compound	space group	theory	mean atomic volume [Å3/atom]	expt.
Rh6Ta7B8	P6/m	r2SCAN	11.7	-
BiTlLi2	Fm-3m	r2SCAN	22.9	-
CsSi8H	P21/m	r2SCAN	21.5	-
Bi2Ca3O6	P21/c	r2SCAN	17.1	-
Ga2MgSiP4	I-42m	r2SCAN	20.6	-
BeRu4TiSi2	I41/amd	r2SCAN	12.4	-
LuCaB3O7	Cmm2	r2SCAN	9.1	-
La5Sr4C18	C2/c	r2SCAN	18.0	-
ReNaO4	P-1	r2SCANh	17.6	-
Ag2NiMnO4	P2/m	r2SCAN+U	11.8	-
SnP	I4mm	r2SCAN	22.4	-
CuAgB2Se4	P2221	r2SCAN	18.0	-
RbMgAlP2	P2/m	HSE06	24.5	-
Na3As	Fm-3m	r2SCANh	22.1	Na3As (P63/mmc): volume 25.17 Å³/atom (diffraction)
Nb2FeMg2O8	C2/c	r2SCAN+U	11.2	-
InAl3As4	I-42m	HSE06	24.1	-